Calculated properties

When Sn5Rh3Y2 [No. 36] is calculated with DFT (PBE), the formation energy is -0.71 eV/atom. We ran r²SCAN+U on BiCrO3 [C2] and found that its largest atomic moment is 2.12 μB, its magnetisation is 0.39 T and its lead of parallel spins over the best other order is 10 meV per magnetic atom. When BiCrO3 (C2/c) is measured, the saturation moment per atom is 0.01 μB (in a saturating field, approximate weak net moment of antiferromagnet, below 120 K). When BiCrO3 (C2/c) is measured, the ordered moment is 2.55 μB (for Cr, by neutron diffraction). We ran DFT (r2SCAN) on MoVAs2 [No. 194] and found that its largest atomic moment is 1.58 μB, its magnetisation is 0.00 T, its size of the spin polarisation at Fermi level is 0.0 % and its lead of parallel spins over the best other order is -115 meV per magnetic atom. When Cs3PtF [R-3c] is calculated with r²SCAN+rVV10, the density is 5.94 g/cm³, the energy above competing phases is 27 meV/atom and the cohesive energy is 3.08 eV/atom. We ran hybrid DFT (HSE06) on wurtzite-derived BeCN2 and found that its calculated least direct gap is 7.17 eV. When Ba2FeSnO6 [I4mm] is calculated with DFT (r2SCAN), the lead of parallel spins over the best other order is 7 meV per magnetic atom. When perovskite PdLaO3 is calculated with DFT (r2SCAN), the magnetic moment is 0.00 μB/atom. When PdK2ClF3 [No. 1] is calculated with DFT (r2SCAN), the magnetic moment is 0.00 μB/atom. When NbHSe2 [P63/mmc] is calculated with vdW-DF-cx, the volume is 16.7 Å³/atom. When ZrSr2Cl8 [No. 14] is calculated with r²SCAN+rVV10, the volume is 27.1 Å³/atom. When CuFeO5As [No. 15] is calculated with DFT (r2SCAN), the largest atomic moment is 3.89 μB, the magnetisation is 0.00 T and the lead of parallel spins over the best other order is -73 meV per magnetic atom. We ran hybrid DFT (HSE06) on K3LuO6 [No. 8] and found that its formation energy is -1.48 eV/atom.